Computed values

When rhombohedral MgSrNBr (R-3m, no. 166) is calculated with DFT-HSE06, the computed smallest valence-to-conduction band gap at the same k-point is 3.068 eV.

When rhombohedral ordered HgS₀.₇₅Te₀.₂₅ (R3m, no. 160) is calculated with DFT (LDA), the Hill shear modulus is 13.12 GPa, the E_Hill is 36.73 GPa, the c11 is 82.45 GPa, the c33 is 92.66 GPa, the c44 is 11.44 GPa and the VRH Poisson's ratio is 0.399.

We ran HLE17 on HfZr3S3Se5 (P3m1) and found that its me* is 0.71 m_0.

We ran HISS+SOC on monoclinic SnAg₂BaS₂Te₂ (C2, no. 5) and found that its computed energy band gap is 1.83 eV.

When monoclinic ordered Ba₁.₅Sr₀.₅GeS₄ (Pm, no. 6) is calculated with DFT-PBEsol (remark: without LO-TO splitting), the maximum zone-center phonon frequency (no LO-TO splitting) is 403 cm^-1.

When hexagonal Zr₄N₂AsSb (P-6m2, no. 187) is calculated with mBEEF, the density of states within about 0.2 eV of the Fermi energy is 0.365 states/eV per atom.

We ran DFT-r2SCAN on Si3Ge (Fm-3m) (remark: doubtful: the k-mesh, or the interpolation on it, may be too coarse) and found that its density of states within about 0.2 eV of the Fermi energy is 0.434 states/eV per atom and its average vF is 15.28 10⁵ m/s.

We ran DFT-r2SCAN on triclinic Ga₂ZnSeSTe₂ (P1, no. 1) and found that its cell length a is 5.685 Å, its lattice parameter b is 5.796 Å, its c-axis length is 6.864 Å, its mass density is 5.082 g cm⁻³, its average nearest-neighbor distance ⟨dNN⟩ is 2.427 Å and its minimum first-shell coordination distance d_min of S is 2.315 Å.

When Al2CaGe2 (P-3m1) is measured, the volume is 21.68 Å³/atom (293 K, diffraction). We ran rev-vdW-DF2 on trigonal Al₂CaGe₂ (P-3m1, no. 164) and found that its average volume per atom is 22.0 Å³ per atom.

When trigonal WReSe₂Te₂ (P3m1, no. 156) is calculated with r²SCAN+rVV10, the computed energy band gap is 0.00 eV.

When orthorhombic AuPtRhZr (Pmmm, no. 47) is calculated with PET-OMAD-S (machine-learned potential), the lowest zone-center optical phonon frequency (negative if imaginary) is 104.3 cm^-1.

When monoclinic WSeTe (C2/m, no. 12) (under biaxial strain of -2% in the (100) plane) is calculated with vdW-DF-cx, the average volume per atom is 23.1 Å³ per atom.

When orthorhombic AuScO₃ (Cmmm, no. 65) is calculated with DFT-PBEsol, the enthalpy of formation is -1.85 eV/atom.

When orthorhombic ordered Sn₀.₅Ge₀.₅O₂ (Cmmm, no. 65) is calculated with HSEsol, the average volume per atom is 10.4 Å³ per atom.

When trigonal ordered W₀.₂₅Mo₀.₇₅S₀.₂₅Se₁.₇₅ (P3m1, no. 156) (under 4.5 GPa pressure) is calculated with GW (G0W0@r²SCAN), the computed energy band gap is 0.82 eV.

When tetragonal Au₃AsTe₄ (I-42m, no. 121) is calculated with DFT-r2SCAN, the computed energy band gap is 0.00 eV.

We ran rev-vdW-DF2 on tetragonal WV₂ (I4/mmm, no. 139) (remark: without LO-TO splitting) and found that its maximum zone-center phonon frequency (no LO-TO splitting) is 283 cm^-1.

We ran PBEsol+D3(BJ)-ATM+SOC on SrSi2-type BaSi₂ (under biaxial strain of +1.2% in the (001) plane) and found that its lowest zone-center optical phonon frequency (negative if imaginary) is 57.07 cm^-1.

When cubic NbAlPb₂O₆ (Fm-3m, no. 225) is calculated with G0W0+BSE, the refractive index at 589 nm including excitonic effects is 2.846.

We ran MACE-MPA-0 (machine-learned potential) on monoclinic Pt₃NiLa₄Si₄ (C2, no. 5) (under 1.5 GPa pressure) (remark: without LO-TO splitting) and found that its maximum zone-center phonon frequency (no LO-TO splitting) is 304 cm^-1.

We ran vdW-DF2 on monoclinic ordered Cs₀.₅Rb₀.₅Al₀.₅Ga₀.₅S₂ (C2, no. 5) and found that its me* is 0.35 m_0.

When orthorhombic Hg₂CdSe₂Te (Imm2, no. 44) is calculated with DFT-HSE06, the average volume per atom is 31.2 Å³ per atom.

When Ba2FeO3 (Immm) is calculated with DFT-PBEsol, the density of states within about 0.4 eV of the Fermi energy is 0.382 states/eV per atom, the spin polarization P close to the Fermi level is -66.93 % and the maximum local spin moment is 2.488 μB.

We ran vdW-DF-cx on Nb4Mn (I4/m) and found that its density of states within about 0.2 eV of the Fermi energy is 0.912 states/eV per atom.